{"compound": "GeVCSn", "space_group": "Pmm2", "method": "MACE-MPA-0 (machine-learned potential)", "remark": "doubtful: it relaxed to a cell whose proportions differ from the given one's by over 8%", "cell volume per atom [A^3/atom]": 18.2}
{"compound": "InPS3", "space_group": "Immm", "method": "rev-vdW-DF2", "hole eff. mass (directional harmonic avg.) [mₑ]": 0.944}
{"compound": "InGaAl2N4", "space_group": "P-42m", "system": "(100) plane strained biaxially by +1.5%", "method": "LDA", "effective mass of electrons [mₑ]": 0.22}
{"compound": "Heusler Ru2FeSn", "method": "LDA", "cell volume per atom [A^3/atom]": 14.1, "lab value": "volume 14.91 Å³/atom (diffraction)"}
{"compound": "α-lanthanum metaborate", "system": "+2.4% biaxial strain in (001), no Poisson relaxation", "method": "HSE06@PBE", "calculated VBM–CBM gap [eV]": 7.65}
{"compound": "HfZr4O10", "space_group": "R-3m", "system": "at p = 20 GPa", "method": "r2SCAN", "cell volume per atom [A^3/atom]": 10.2}
{"compound": "HgZnO2", "space_group": "P3m1", "method": "PBEsol", "mass density [g/cc]": 8.752, "average nearest-neighbor distance ⟨dNN⟩ [angstrom]": 2.019, "lattice constant a [angstrom]": 3.326, "length of lattice vector c [angstrom]": 17.71, "average nearest-neighbor distance at the 4-coordinate Hg site [angstrom]": 2.235}
{"compound": "In3P2As", "space_group": "Cm", "system": "-1% biaxial strain in the (001) plane", "method": "HSE06@PBE", "calculated VBM–CBM gap [eV]": 0.96}
{"compound": "Cs2V2O5F2", "space_group": "C2/c", "method": "PBE+U", "net spin moment [μB per atom]": 0.00}
{"compound": "LuInGaAlO6", "space_group": "Cm", "method": "PBEsol", "calculated VBM–CBM gap [eV]": 1.93}
{"compound": "In2Ga3AlSb6", "space_group": "Pmm2", "system": "(100) plane strained biaxially by +2.4%", "method": "PBEsol", "longest In–X distance (X = first-shell neighbor) [angstrom]": 2.842, "lattice strain perpendicular to the (100) planes [%]": -1.532}
{"compound": "NiCu5", "space_group": "C2/m", "system": "+2% biaxial strain in (001), no Poisson relaxation", "method": "TPSS", "near-Fermi-level density of states (DOS, window half-width ≈ 0.2 eV) [states/eV per atom]": 0.424}
{"compound": "Ti2Ru3Al3", "space_group": "P-4m2", "system": "(100) plane strained biaxially by +0.8%", "method": "PET-OMat-S (machine-learned potential)", "E(ε) − E(0) [meV/atom]": 0.704, "average of the two in-plane principal stresses (tension taken as positive) [GPa]": 0.943}
{"compound": "SnGe3S2Se2", "space_group": "Pm", "method": "PBE", "remark": "doubtful: it includes the strain energy of another functional's geometry", "formation energy from the elements [eV atom⁻¹]": -0.29}
{"compound": "W2S3Se", "space_group": "P3m1", "method": "rev-vdW-DF2", "formation energy from the elements [eV atom⁻¹]": -0.59}
{"compound": "hexagonal zinc telluride", "space_group": "P63mc", "system": "(0001) plane strained biaxially by -0.5%", "method": "Stillinger-Weber (force field)", "cell volume per atom [A^3/atom]": 28.2, "lab value": "unstrained ZnTe (P63mc): volume 27.59 Å³/atom (diffraction)"}
{"compound": "MgPbO2", "space_group": "P4mm", "method": "rev-vdW-DF2", "remark": "doubtful", "hole eff. mass (directional harmonic avg.) [mₑ]": 1.216}
{"compound": "ScTe", "space_group": "P63/mmc", "system": "+3% uniaxial strain along [0001], other dimensions held", "method": "r2SCAN", "remark": "doubtful: the average over energy may be far from the value at the Fermi level itself, and can even change the other way", "near-Fermi-level density of states (DOS, window half-width ≈ 0.2 eV) [states/eV per atom]": 0.668}
{"compound": "NbSnS2Se2", "space_group": "P3m1", "method": "rev-vdW-DF2", "near-Fermi-level density of states (DOS, window half-width ≈ 0.2 eV) [states/eV per atom]": 0.545}
{"compound": "TaNbMo2Se8", "system": "sheet, +1.5% uniaxial strain in its plane, at right angles to a shortest lattice vector", "method": "GFN1-xTB (tight binding)", "remark": "doubtful: so small a gap may close between the k-points", "calculated VBM–CBM gap [eV]": 0.03}
{"compound": "γ-TaNO", "method": "rev-vdW-DF2", "calculated VBM–CBM gap [eV]": 2.33, "lab value": "band gap 2.03 eV (powder, optical)"}
{"compound": "Tm2Mn21B6", "space_group": "Fm-3m", "method": "PBE", "formation energy from the elements [eV atom⁻¹]": -0.13}
{"compound": "In2BAl2As5", "space_group": "R3m", "method": "PET-MAD-S 1.6 (machine-learned potential)", "compression modulus [GPa]": 67}
{"compound": "HfPtSi2", "space_group": "Pmma", "method": "r2SCAN", "cell volume per atom [A^3/atom]": 16.2}
{"compound": "CdHgBe2S4", "space_group": "P3m1", "system": "[0001] axis strained uniaxially by +0.75%", "method": "PBEsol", "average Poisson strain [%]": -0.267}
{"compound": "1T-hafnium(IV) selenide", "space_group": "P-3m1", "method": "CHGNet 0.3.0+D3(BJ) (machine-learned potential)", "cell volume per atom [A^3/atom]": 23.9}
{"compound": "NbCo2Al", "space_group": "P4/mmm", "method": "PBEsol", "near-Fermi-level density of states (DOS, window half-width ≈ 0.2 eV) [states/eV per atom]": 0.736, "avg. Fermi velocity vF [10⁵ m/s]": 3.840}
{"compound": "rocksalt vanadium mononitride", "space_group": "Fm-3m", "method": "SCAN", "cell volume per atom [A^3/atom]": 8.7, "lab value": "volume 8.82 Å³/atom (293 K, diffraction)"}
{"compound": "TiFe2Pd", "space_group": "P4mm", "method": "PBE", "lowest zone-center optical phonon frequency (negative if imaginary) [cm^-1]": 143.6}
{"compound": "MnRuPtGa", "space_group": "F-43m", "method": "r2SCAN", "near-Fermi-level density of states (DOS, window half-width ≈ 0.2 eV) [states/eV per atom]": 0.544, "avg. Fermi velocity vF [10⁵ m/s]": 2.781, "spin polarization ratio near the Fermi energy [%]": 78.65, "max. atomic spin moment ms [μ_B]": 3.673}
{"compound": "SrCaHf2O6", "space_group": "I-42m", "method": "BLYP", "remark": "doubtful: it includes the strain energy of another functional's geometry", "formation energy from the elements [eV atom⁻¹]": -3.54}
{"compound": "Ni3Cu3Sn2", "space_group": "R3m", "system": "at 3 GPa", "method": "LDA", "near-Fermi-level density of states (DOS, window half-width ≈ 0.2 eV) [states/eV per atom]": 0.430}